Ru2Co2CuAl3 in P2/m, +1.5% biaxial strain in the (001) plane by SevenNet-0 (machine-learned potential) -> V/N 13 Å³/atom
ordered CdS0.4Se0.2Te0.4 in R3m by Stillinger-Weber (force field) -> V/N 29 Å³/atom
CoCuSn2 in Pmn21 by PBE -> V/N 17 Å³/atom
Ba2CuS3 in P-6, at 1.5 GPa by CHGNet 0.3.0 (machine-learned potential) -> V/N 34 Å³/atom
W2Mo2Se3Te5 in Pm, +1.5% uniaxial strain along [010] by PBE+D3(BJ) -> V/N 23 Å³/atom
RuIrCu6Al8 in Cmmm, -0.5% uniaxial strain along [100] by revPBE -> V/N 14 Å³/atom
Mg3ZnO4 in R3m, +1% biaxial strain in the (0001) plane by MACE-MPA-0 (machine-learned potential) -> V/N 10 Å³/atom
LiAg5Ge2 in Pm by PET-MAD-S 1.6 (machine-learned potential) -> V/N 17 Å³/atom
pyrochlore lead pyrotantalate in Fd-3m by PBE -> V/N 14 Å³/atom
selenium in P3121 by LDA -> V/N 23 Å³/atom; vs expt.: volume = 27.10 Å³/atom (diffraction)
HfTiVN3 in P3m1 by r2SCAN (remark: doubtful) -> V/N 10 Å³/atom
ordered Si2.5Ge0.5N4 in Pm by PBEsol -> V/N 11 Å³/atom